Calculations on B2 PdZr with optB88-vdW yield a V/N of 19 Å³ per atom.
Calculations on Si2Ta3Zr (Pmc2_1, no. 26) (+1.5% biaxial strain in the (001) plane) with PBEsol yield a V/N of 17 Å³ per atom.
With PBEsol, we obtain for AlSb (F-43m) a V/N of 29 Å³ per atom. Measurements on AlSb (F-43m) find a volume of 28.86 Å³/atom (diffraction).
With PET-OMAD-S (machine-learned potential), we obtain for Pb3Si3Sn2 (P3m1, no. 156) a V/N of 29 Å³ per atom.
Calculations on IrMo (R-3m, no. 166) (+4.5% biaxial strain in the (0001) plane) with SevenNet-0 (machine-learned potential) yield a V/N of 16 Å³ per atom. In experiments on unstrained IrMo (Pmma), the volume is 14.64 Å³/atom (diffraction).
Calculations on Mg2SnZnO4 (I4mm) with PBEsol yield a V/N of 12 Å³ per atom.
With r2SCAN+rVV10, we obtain for trigonal elemental selenium a V/N of 27 Å³ per atom. Experimentally, it has a volume of 27.10 Å³/atom (diffraction).
With PBE, we obtain for B2 PtTi (Pm-3m, no. 221) a V/N of 16 Å³ per atom. Experiment gives PtTi (Pm-3m) a volume of 16.26 Å³/atom (diffraction).
Calculations on PdTeSe (P3m1) (+1% biaxial strain in the (11-20) plane) with rev-vdW-DF2 yield a V/N of 23 Å³ per atom.
Calculations on CdMgO4Pb2 (Pm, no. 6) with PBE yield a V/N of 20 Å³ per atom.
With MACE-MPA-0 (machine-learned potential), we obtain for Ca2O6SnZr (P4/mmm, no. 123) a V/N of 14 Å³ per atom.
With PBEsol, we obtain for Ge3Ta5 (I4/mcm, no. 140) a V/N of 16 Å³ per atom.